TaNb2Sb3 (space group Imm2) by r²SCAN → distance from Sb to its farthest first-shell neighbor 2.813 Å
ordered YRuGe0.5Si0.5 (space group P4mm), at 4 gigapascals by r²SCAN → atomic volume 18.9 A^3/atom
cubic ZrPt3 by MS-PBEl → atomic volume 16.0 A^3/atom [expt.: volume = 15.88 Å³/atom (diffraction)]
As1 K1 Li1 Rb1 (space group F-43m) by PET-MAD-S 1.6 (machine-learned potential) → atomic volume 32.5 A^3/atom
ordered TiMoS2.5Te1.5 (space group P3m1), uniaxial strain ε = +2.25% along [1-100] by rVV10 (remark: without LO-TO splitting) → ω_max(Γ) 401 cm^-1
ordered Mg0.2Cd0.8Se (space group R3m), (0001) in-plane biaxial strain of +2.4% by r²SCAN → atomic volume 29.1 A^3/atom
CsLiCu2Br4 (space group I222) by PBEsol+D3(BJ) → electron effective mass m* 0.51 mₑ
RbNaAuBi (space group Ama2) by r²SCAN (remark: doubtful) → hole eff. mass (directional harmonic avg.) 0.543 mₑ
Ge2 Pb1 Te3 (space group Cm) by PBEsol (remark: without LO-TO splitting) → ω_max(Γ) 138 cm^-1
F6 Mg1 Ti1 (space group C2/m) by HSE06 → calculated bandgap energy 6.89 eV
Sr2AlTaO6 (space group C2/m) by r²SCAN (remark: doubtful) → E_f -3.41 eV atom⁻¹
O12 Pb5 Sn3 (space group P1) by LDA (remark: doubtful: it includes the strain energy of another functional's geometry) → E_f -1.39 eV atom⁻¹